PBE+D3(BJ) gives MoS₂Se₂W in P-6m2 (+3% biaxial strain in the (0001) plane) an energy relative to the unstrained cell of 24.61 meV/atom and a mean in-plane stress, positive in tension of 6.958 GPa.

PET-OMAD-S (machine-learned potential) gives SiC (silicon carbide) in I-4m2 (-1% biaxial strain in the (001) plane) an energy relative to the unstrained cell of 0.468 meV/atom and a mean in-plane stress, positive in tension of -0.911 GPa.

MACE-MPA-0 (machine-learned potential) predicts that AuCd₂ in I4/mcm has a volume of 21.7 Å³/atom.

SCAN gives CdCuMg₂ in Fm-3m an energy of formation of -0.13 eV/atom.

DFT-PBEsol predicts that SiO₂ (silicon dioxide) in C222₁ (-4.5% biaxial strain in the (100) plane) (remark: doubtful) has a hole mass (harmonic mean over directions) of 2.390 m_e.

SevenNet-l3i5 (machine-learned potential) predicts that BaMgOSe in Pm has an energy of formation of -1.99 eV/atom.

RPBE predicts that SrTiO₃ (STO) in Imma has a mean electron mass of 0.59 m_e. When SrTiO3 (Pm-3m) is measured, the electron mass is 1.8 mₑ (roughly, a density-of-states mass, at light doping, below 9 K, from the electronic specific heat, on Nb-doped single crystals).

DFT-HSE06 predicts that C₂PtRb₂ in P-3m1 has a calculated smallest direct gap of 1.785 eV.